{"compound": "MgCu2SiSe4", "space_group": "Pmn21", "system": "+2.4% uniaxial strain along [010]", "method": "PBEsol", "remark": "without LO-TO splitting", "top zone-centre optical mode [cm-1]": 403}
{"compound": "GaAl2P2As", "space_group": "No. 156", "system": "at 1 GPa", "method": "PBE0-1/3", "calculated direct band gap [eV]": 3.881}
{"compound": "Sc2Pd2LiAu", "space_group": "No. 38", "method": "HSE06", "N(E) within ~0.2 eV of E_F [states/eV per atom]": 0.532}
{"compound": "CaGaAlS4", "space_group": "No. 125", "system": "on the lattice of SrGaAlS4", "method": "HSE06", "remark": "without LO-TO splitting", "top zone-centre optical mode [cm-1]": 494}
{"compound": "TlAl3P4", "space_group": "No. 156", "method": "PBEsol", "hole conductivity effective mass (directional harmonic mean) [m₀]": 0.283, "modulus of rigidity (Hill average) [GPa]": 38.41, "Young's modulus (Voigt–Reuss–Hill average) [GPa]": 98.94, "elastic stiffness coefficient c11 [GPa]": 133.5, "elastic stiffness coefficient c12 [GPa]": 55.14}
{"compound": "orthorhombic BaSi2", "space_group": "No. 62", "system": "-0.8% biaxial strain in the (010) plane", "method": "PBEsol0", "calculated direct band gap [eV]": 2.000, "measured": "BaSi2 (Pnma): smallest direct gap 1.39 eV (film, 500 nm, 295 K, direct absorption edge from photocurrent spectrum)"}
{"compound": "B3AlN3As", "space_group": "Cm", "method": "PBEsol", "mean atomic volume [A^3/atom]": 8.7}
{"compound": "Cs2AuCl", "space_group": "No. 63", "system": "+1.2% biaxial strain in the (001) plane", "method": "HSE06", "mean atomic volume [A^3/atom]": 44.2}
{"compound": "PdFeOTe", "space_group": "No. 129", "method": "PBEsol+SOC", "N(E) within ~0.2 eV of E_F [states/eV per atom]": 0.795, "largest atomic spin magnetic moment [μ_B]": 2.818, "largest magnitude of the atomic orbital moment μ_L [μ_B]": 0.077}
{"compound": "GaAlPN", "space_group": "No. 25", "method": "LDA", "N(E) within ~0.2 eV of E_F [states/eV per atom]": 0.080, "modulus of rigidity (Hill average) [GPa]": 65.17, "Young's modulus (Voigt–Reuss–Hill average) [GPa]": 167.8, "Poisson's ratio ν_H in the Hill approximation": 0.288, "Vickers hardness (empirical model) [GPa]": 9.840, "longitudinal wave velocity of the polycrystalline aggregate [km/s]": 7.450}
{"compound": "LiRhS2", "space_group": "No. 164", "system": "+3% shear strain between [0001] and [1-100]", "method": "r²SCAN", "average nearest-neighbor distance [Å]": 2.439, "min. Rh–1NN distance [Å]": 2.386, "longest center-to-vertex distance in the Rh coordination polyhedron [Å]": 2.397}
{"compound": "CdAlPS", "space_group": "No. 160", "method": "MACE-MPA-0+D3(BJ) (machine-learned potential)", "mean atomic volume [A^3/atom]": 22.4}
{"compound": "Mg4Bi6O13", "space_group": "No. 38", "method": "r²SCAN", "remark": "doubtful", "hole conductivity effective mass (directional harmonic mean) [m₀]": 2.212}
{"compound": "Sr2Cd3O5", "space_group": "No. 71", "system": "on the lattice of Sr2Zn3O5", "method": "PET-OMat-S (machine-learned potential)", "lowest q = 0 optical phonon frequency ν_opt (minus sign if imaginary) [cm-1]": -208.4}
{"compound": "Ag7Cu", "space_group": "No. 225", "method": "r²SCAN", "E_f [eV atom⁻¹]": 0.05}
{"compound": "TiTaCoAl5", "space_group": "No. 123", "method": "r²SCAN", "remark": "not the ground state", "mean atomic volume [A^3/atom]": 15.4}
{"compound": "TiTaWMo", "space_group": "No. 6", "method": "LDA", "mean atomic volume [A^3/atom]": 15.7}
{"compound": "Cs3SeO4F", "space_group": "No. 215", "system": "on the lattice of Cs3TeO4F", "method": "PBEsol+D4", "lowest q = 0 optical phonon frequency ν_opt (minus sign if imaginary) [cm-1]": 30.98}
{"compound": "Y3AsTe2", "space_group": "No. 164", "system": "+0.75% biaxial strain in the (0001) plane", "method": "HSE06", "remark": "without LO-TO splitting", "top zone-centre optical mode [cm-1]": 208}
{"compound": "TaAu4", "space_group": "No. 12", "system": "on the lattice of VAu4", "method": "BEEF-vdW", "calculated band-gap energy [eV]": 0.00}
{"compound": "Sr2IrH5", "space_group": "No. 107", "method": "MACE-MPA-0 (machine-learned potential)", "remark": "without LO-TO splitting", "top zone-centre optical mode [cm-1]": 1845}
{"compound": "YRhH6", "space_group": "No. 166", "method": "r²SCAN", "elastic stiffness coefficient c13 [GPa]": 45.02, "elastic stiffness coefficient c33 [GPa]": 135.6, "elastic stiffness coefficient c44 [GPa]": 37.69, "Poisson's ratio ν_H in the Hill approximation": 0.252, "longitudinal wave velocity of the polycrystalline aggregate [km/s]": 5.398, "S-wave velocity of the polycrystalline material [km/s]": 3.108}
{"compound": "Ba2SrPd6Sn3", "space_group": "No. 12", "method": "r²SCAN", "longitudinal wave velocity of the polycrystalline aggregate [km/s]": 3.526, "S-wave velocity of the polycrystalline material [km/s]": 1.801, "Debye temperature derived from elastic moduli [K]": 204.5}
{"compound": "W2Mo", "space_group": "No. 123", "method": "HSE06", "N(E) within ~0.2 eV of E_F [states/eV per atom]": 0.395}